Computed values

With r2SCAN+rVV10, we obtain for EuHPO4 (space group P21/m) (remark: the magnetic order is undecided) a largest site-resolved magnetic moment of 6.80 μ_B, a Js of 0.98 T and an energy of the lowest non-ferromagnetic order relative to the ferromagnetic state of 0.0 meV per magnetic atom.

With r²SCAN, we obtain for SnNi2Hf2 (space group P3m1) a largest site-resolved magnetic moment of 0.44 μ_B, a Js of 0.00 T, an absolute value of the spin polarization at EF of 0.0 % and an energy of the lowest non-ferromagnetic order relative to the ferromagnetic state of -4.8 meV per magnetic atom.

With r²SCAN, we obtain for Cu2KClF5 (space group Cc) a largest site-resolved magnetic moment of 0.93 μ_B, a Js of 0.00 T and an energy of the lowest non-ferromagnetic order relative to the ferromagnetic state of -48 meV per magnetic atom.

With PBE, we obtain for ZnCd2Hg3Ce (space group Fmm2) a largest site-resolved magnetic moment of 1.05 μ_B, a Js of 0.00 T, an absolute value of the spin polarization at EF of 0.0 % and an energy of the lowest non-ferromagnetic order relative to the ferromagnetic state of -17 meV per magnetic atom.

Calculations on Eu2Mg (space group I4/mcm) with PBE yield a largest site-resolved magnetic moment of 7.03 μ_B, a Js of 1.58 T, an absolute value of the spin polarization at EF of 57 % and an energy of the lowest non-ferromagnetic order relative to the ferromagnetic state of 4 meV per magnetic atom.

With r2SCAN+rVV10, we obtain for TcNiI6 (space group P42/m) a largest site-resolved magnetic moment of 2.22 μ_B, a Js of 0.04 T and an energy of the lowest non-ferromagnetic order relative to the ferromagnetic state of -49 meV per magnetic atom.

Calculations on FeAsO4 (space group I-4) with r2SCAN+U yield a largest site-resolved magnetic moment of 3.84 μ_B, a Js of 0.00 T and an energy of the lowest non-ferromagnetic order relative to the ferromagnetic state of -10.6 meV per magnetic atom. Experiment gives FeAsO4 (P21/c) an ordered moment of 4.01 μB (for Fe, 4.2 K, time-of-flight neutron powder diffraction).

With r²SCAN, we obtain for CoNb2B2 (space group P4/mbm) a largest site-resolved magnetic moment of 1.70 μ_B, a Js of 0.42 T, an absolute value of the spin polarization at EF of 6 % and an energy of the lowest non-ferromagnetic order relative to the ferromagnetic state of 19 meV per magnetic atom.

Calculations on VReCl6 (space group P-31m) with r2SCAN+U yield a largest site-resolved magnetic moment of 2.26 μ_B, a Js of 0.00 T and an energy of the lowest non-ferromagnetic order relative to the ferromagnetic state of -160 meV per magnetic atom.

Calculations on MnLa2BaS5 (space group I4/mcm) with r²SCAN yield a largest site-resolved magnetic moment of 3.99 μ_B, a Js of 0.00 T and an energy of the lowest non-ferromagnetic order relative to the ferromagnetic state of -25 meV per magnetic atom. Experimentally, it has an ordered moment of 4.21 μB (for Mn, at 7 K, by neutron diffraction, on a powder).

Calculations on NaMn2O4H (space group Pc) with r2SCAN+U+rVV10 yield a largest site-resolved magnetic moment of 3.30 μ_B, a Js of 0.00 T and an energy of the lowest non-ferromagnetic order relative to the ferromagnetic state of -46 meV per magnetic atom.

With PBE, we obtain for Au2CeSi2 (space group I4/mmm) a largest site-resolved magnetic moment of 0.79 μ_B, a Js of 0.00 T, an absolute value of the spin polarization at EF of 0.0 % and an energy of the lowest non-ferromagnetic order relative to the ferromagnetic state of -11 meV per magnetic atom. Measurements on it find an ordered moment of 1.29 μB (for Ce, neutron diffraction).